DFT results

When Bi replacing Sn (Bi_Sn) in ordered Sn₀.₅Si₀.₅O₂ (Cmmm, orthorhombic) (sublattice concentration 1/4) is calculated with DFT (r2SCAN), the calculated width of the largest electronic gap close to E_F is 1.196 eV and the calculated E_LUMO − E_HOMO is 0.000 eV.
We ran DFT-PBE on a neutral Se vacancy (site 4 of 4) in Cd4ZnSe4Te (Cm) (30-atom cell, from the pure elements) and found that its formation energy E_f is 2.78 eV.
We ran DFT-PBE on a neutral Sn vacancy (site 2 of 2) in Sn3GeO8 (Cmmm) (24-atom cell, from the pure elements) and found that its formation energy E_f is 10.91 eV.
We ran DFT-PBEsol on the caesium hexafluorosilicate (110) surface (Fm-3m, cubic) (9.4 Å slab) and found that its conduction band minimum below the vacuum level is 1.32 eV.
We ran PET-OMat-S (machine-learned potential) on Sn substituting for Ga in zinc-blende GaSb (F-43m) (1 in 16) and found that its energy of substitution is 0.57 eV.
When SnGeSi (C2/m, monoclinic) is calculated with DFT-PBEsol (remark: doubtful), the DOS near E_F (about ±0.2 eV) is 0.030 states/eV per atom.
When a (0001)-oriented surface of WSn₂ intermetallic (P6₂22, hexagonal) (7.5 Å slab) is calculated with DFT (r2SCAN), the work function φ is 4.25 eV.
We ran DFT-PBEsol on cesium sodium scandium iodide (Cs₂NaScI₆) (Fm-3m, cubic) and found that its volume per atom is 41.6 Å^3/atom.
When a (010)-oriented surface of iron nickel boride (FeNiB₂) (P2₁/m, monoclinic) (7.5 Å slab) is calculated with PET-OMat-S (machine-learned potential), the E_surf is 2.81 J m-2.
We ran DFT-PBE on the (100) surface of GaAl3 (P21/m) (19.9 Å film) and found that its work function φ is 4.22 eV.
When the potassium tetrafluorogallate (100) surface (I-4m2, tetragonal) (11.2 Å slab) is calculated with DFT (LDA) (remark: doubtful: the result may owe much to the strain of another method's geometry), the calculated E_gap is 4.68 eV.
We ran DFT (r2SCAN) on a (11-20)-oriented surface of gallium indium oxide (GaInO₃) (R3c, rhombohedral) (7.9 Å slab) and found that its average nearest-neighbor distance is 1.940 Å, its slab thickness between the outermost nuclei is 6.940 Å and its shortest interatomic distance is 1.860 Å.
We ran PBE+D3(BJ) on Bi substituting for Pb (site 2 of 2) in Pb2SnI6 (P3m1) (1 in 8) and found that its energy of substitution is 1.81 eV.
When a neutral Cu monovacancy (V_Cu) in L11 NiCu (R-3m, rhombohedral) (32-atom supercell) is calculated with DFT-PBEsol (remark: doubtful), the DOS near E_F (about ±0.4 eV) is 0.997 states/eV per atom.
We ran PET-MAD-S 1.6 (machine-learned potential) on the alpha-zinc diphosphide (001) surface (18.4 Å slab) and found that its E_surf is 0.63 J m-2.
When ScBi2AlO6 (R3) is calculated with DFT-PBE, the calculated width of the largest electronic gap close to E_F is 2.954 eV and the calculated E_LUMO − E_HOMO is 2.954 eV.
We ran PBE+D4 on the CuPN₂ (110) surface (I-42d, tetragonal) (4.6 Å slab) and found that its VBM depth below vacuum is 5.51 eV.
We ran DFT-PBE on Ga4SbAs3 (P-43m) and found that its ρ is 5.138 g/cm^3, its average nearest-neighbor distance is 2.529 Å, its unit-cell parameter a is 5.869 Å, its Sb–neighbour distance averaged over the 4 closest atoms is 2.624 Å and its As–neighbour distance averaged over the 4 closest atoms is 2.515 Å.
When anatase hafnium dioxide (I4₁/amd, tetragonal) is calculated with BLYP, the calculated E_gap is 4.41 eV. When HfO2 (amorphous) is measured, the band gap is 5.7 eV (electron energy loss spectroscopy).
When CuAu-ordered In₀.₅Ga₀.₅P (P-4m2, tetragonal) is calculated with DFT (LDA), the volume per atom is 22.3 Å^3/atom.
We ran DFT (LDA) on a (010)-oriented surface of Hf₂Ti₇ intermetallic (Amm2, orthorhombic) (20.4 Å slab) and found that its DOS near E_F (about ±0.2 eV) is 1.237 states/eV per atom.
When a neutral Ba vacancy in cubic BaZrO3 (Pm-3m) (40-atom cell) is calculated with DFT-PBEsol (remark: doubtful: the moment doesn't fit the electron count, so bands are partly filled on this k-mesh), the total spin moment m_s of the cell is 0.654 μ_B and the maximum site-projected spin moment is 0.030 μ_B.
We ran DFT-PBEsol on zinc-blende BP (F-43m) and found that its formation energy is -0.44 eV atom⁻¹. Experimentally, BP (F-43m) has a formation enthalpy of -115 kJ/mol (give or take 0.024, from β-rhombohedral boron and white phosphorus, at 298 K, by fluorine combustion calorimetry).
We ran r2SCAN+D3(BJ) on the BaCdSbF (100) surface (P4/nmm, tetragonal) (7.0 Å slab) and found that its conduction band minimum below the vacuum level is 2.71 eV.